{"formula": "wurtzite InN", "sg": "P63mc", "case": "-0.5% uniaxial strain along [0001]", "experiment": "unstrained InN (P63mc): volume 15.39 Å³/atom (diffraction)", "xc": "GFN1-xTB (tight binding)", "V/N [Å^3/atom]": 17}
{"formula": "boron nitride", "sg": "P-6m2, #187", "case": "(0001) plane strained biaxially by +3%", "experiment": "unstrained BN (F-43m): volume 5.91 Å³/atom (diffraction)", "xc": "GFN1-xTB (tight binding)", "V/N [Å^3/atom]": 10}
{"formula": "alpha-elemental boron", "sg": "R-3m, #166", "case": "(0001) plane strained biaxially by -1%", "experiment": "unstrained B (R-3m): volume 7.32 Å³/atom (diffraction)", "xc": "PET-OMat-S (machine-learned potential)", "V/N [Å^3/atom]": 7}
{"formula": "rock-salt sodium bromide", "sg": "Fm-3m, #225", "experiment": "volume 26.65 Å³/atom (305 K, diffraction)", "xc": "GGA-PBE", "V/N [Å^3/atom]": 28}
{"formula": "cubic boron monoarsenide", "case": "(111) plane strained biaxially by +1.2%", "experiment": "unstrained BAs (F-43m): volume 13.63 Å³/atom (diffraction)", "xc": "PET-OMAD-S (machine-learned potential)", "V/N [Å^3/atom]": 14}
{"formula": "rock-salt zirconium(IV) carbide", "sg": "Fm-3m, #225", "experiment": "volume 12.98 Å³/atom (298 K, diffraction)", "xc": "DFT-LDA", "V/N [Å^3/atom]": 12}
{"formula": "NaCl-type potassium hydride", "experiment": "volume 23.15 Å³/atom (diffraction)", "xc": "GGA-PBE", "V/N [Å^3/atom]": 23}
{"formula": "B20 PtAl", "case": "5 GPa", "xc": "GGA-PBEsol", "V/N [Å^3/atom]": 14}
{"formula": "cubic cadmium(II) telluride", "case": "(001) plane strained biaxially by -1%", "experiment": "unstrained CdTe (F-43m): volume 34.01 Å³/atom (diffraction)", "xc": "PET-MAD-S 1.6 (machine-learned potential)", "V/N [Å^3/atom]": 35}
{"formula": "LiBSiO4", "sg": "I-4", "case": "+1.6% biaxial strain in the (001) plane", "experiment": "unstrained LiBSiO4 (I-4): volume 9.29 Å³/atom (diffraction)", "xc": "GGA-PBEsol", "V/N [Å^3/atom]": 10}
{"formula": "PbTiO3", "sg": "P4mm", "case": "at 4 GPa", "experiment": "PbTiO3 (P4mm) at ambient pressure: volume 12.67 Å³/atom (158 K, diffraction)", "xc": "MACE-MPA-0 (machine-learned potential)", "V/N [Å^3/atom]": 13}
{"formula": "dolomite CaMgC₂O₆", "sg": "R-3, #148", "experiment": "volume 10.69 Å³/atom (diffraction)", "xc": "PET-MAD-S 1.6 (machine-learned potential)", "V/N [Å^3/atom]": 11}
{"formula": "CrB-type calcium monosilicide", "sg": "Cmcm, #63", "case": "6 GPa", "experiment": "CaSi (Cmcm) at ambient pressure: volume 24.22 Å³/atom (diffraction)", "xc": "GGA-PBE", "V/N [Å^3/atom]": 22}
{"formula": "GaBP₂", "sg": "P3m1, #156", "xc": "PET-MAD-S 1.6 (machine-learned potential)", "V/N [Å^3/atom]": 16}
{"formula": "TaAl", "sg": "P4/mmm, #123", "xc": "GGA-PBEsol", "V/N [Å^3/atom]": 16}
{"formula": "fcc copper", "case": "1.5 GPa", "experiment": "Cu (Fm-3m) at ambient pressure: volume 11.81 Å³/atom (diffraction)", "xc": "GGA-PBEsol", "V/N [Å^3/atom]": 11}
{"formula": "NaInO2", "sg": "R-3m", "xc": "PET-OMAD-S (machine-learned potential)", "V/N [Å^3/atom]": 12}
{"formula": "zinc-blende ZnS", "sg": "F-43m, #216", "case": "(001) plane strained biaxially by +0.8%", "experiment": "unstrained ZnS (F-43m): volume 19.78 Å³/atom (diffraction)", "xc": "r²SCAN+D3(BJ)", "V/N [Å^3/atom]": 19}
{"formula": "rutile GeO2", "sg": "P42/mnm", "case": "+4.5% biaxial strain in the (100) plane", "experiment": "unstrained GeO2 (P42/mnm): volume 9.21 Å³/atom (diffraction)", "xc": "rigid-ion Morse (force field)", "V/N [Å^3/atom]": 10}
{"formula": "Li", "sg": "Im-3m", "experiment": "volume 21.61 Å³/atom (293 K, diffraction)", "xc": "GGA-PBEsol", "V/N [Å^3/atom]": 20}
{"formula": "bcc elemental potassium", "experiment": "volume 72.23 Å³/atom (78 K, diffraction)", "xc": "DFT-LDA", "V/N [Å^3/atom]": 62}
{"formula": "HfSiC₂", "sg": "P3m1, #156", "case": "(0001) plane strained biaxially by +1.6%", "xc": "optB88-vdW", "V/N [Å^3/atom]": 13}
{"formula": "L12 Pt₃In", "experiment": "volume 15.86 Å³/atom (diffraction)", "xc": "PET-OMAD-S (machine-learned potential)", "V/N [Å^3/atom]": 16}
{"formula": "niccolite (nickel monoarsenide)", "case": "15 GPa", "experiment": "NiAs (P63/mmc) at ambient pressure: volume 14.07 Å³/atom (diffraction)", "xc": "GGA-PBEsol", "V/N [Å^3/atom]": 13}
{"formula": "NaNbO₂", "sg": "P6₃/mmc, #194", "experiment": "volume 11.01 Å³/atom (diffraction)", "xc": "DFT-LDA", "V/N [Å^3/atom]": 11}
{"formula": "SrZn₂As₂", "sg": "P-3m1, #164", "xc": "WC", "V/N [Å^3/atom]": 22}
{"formula": "C15 ZrMo2", "sg": "Fd-3m", "experiment": "volume 18.20 Å³/atom (diffraction)", "xc": "r²SCAN", "V/N [Å^3/atom]": 18}
{"formula": "MgAg₂Cd", "sg": "Fm-3m, #225", "experiment": "volume 18.29 Å³/atom (diffraction)", "xc": "vdW-DF-C09", "V/N [Å^3/atom]": 18}
{"formula": "wurtzite ZnO", "sg": "P63mc", "experiment": "volume 11.90 Å³/atom (293 K, diffraction)", "xc": "r²SCAN", "V/N [Å^3/atom]": 12}
{"formula": "zinc-blende boron monophosphide", "experiment": "volume 11.68 Å³/atom (diffraction)", "xc": "GFN1-xTB (tight binding)", "V/N [Å^3/atom]": 12}
{"formula": "ZrInN₂", "sg": "P4/mmm, #123", "case": "superlattice with 1/1 periodicity", "xc": "WC", "V/N [Å^3/atom]": 12}
{"formula": "cassiterite (tin(IV) oxide)", "experiment": "volume 11.92 Å³/atom (diffraction)", "xc": "GGA-PBE", "V/N [Å^3/atom]": 13}